Calculated properties

formula; space group; system; functional; remark; volume [Å³ per atom]; expt.
corundum-type Mg₄Ta₂O₉; -; at a pressure of 3 GPa; PBEsol; -; 11; Mg4Ta2O9 (P-3c1) at ambient pressure: volume 10.82 Å³/atom (diffraction)
La₃In₂Ga; P3̄m1, no. 164; -; MACE-MPA-0 (machine-learned potential); -; 30; -
Sn2SiSe3S; Cm; Cm order with 56% unlike pairs; HSE06; -; 31; -
ordered W₀.₀₆₂₅Mo₀.₉₃₇₅; Pm3̄m, no. 221; -; r2SCAN+SOC; -; 16; -
Co2Al5; P63/mmc; -0.8% biaxial strain in the (11-20) plane; r2SCAN; -; 13; unstrained Co2Al5 (P63/mmc): volume 13.67 Å³/atom (diffraction)
LuZn₂SbO₆; R3, no. 146; -; r2SCAN; -; 12; -
NbWMn₂; Fm3̄m, no. 225; -; revTPSS; -; 13; -
MgHgZn₂Te₄; Ama2, no. 40; -; PET-OMAD-S+D3(BJ) (machine-learned potential); -; 30; -
V7Ru; I4/mmm; -; SOGGA11; -; 14; -
Ba₂AuN; R3̄m, no. 166; -; PBEsol; -; 27; -
Cd3MnS3Se; Amm2; -1% biaxial strain in the (001) plane; PBEsol; -; 24; -
PtNb₂Se₆; C2/m, no. 12; at a pressure of 1 GPa; r2SCAN+D3(BJ); -; 21; -
Ag2B2S2TeSe; C2; -; MACE-MPA-0 (machine-learned potential); doubtful: it relaxed to a cell whose proportions differ from the given one's by over 8%; 19; -
Ti₃MoSi₄; Pmmm, no. 47; (001)-plane biaxial strain: +1.5%; PET-MAD-S 1.6 (machine-learned potential); -; 15; -
Fr3CuAg2As2; C2/m; -; PBEsol; -; 32; -
Cs₄Pb₄I₃Cl₉; Pm, no. 6; (100)-plane biaxial strain: +1%; PBEsol; -; 36; -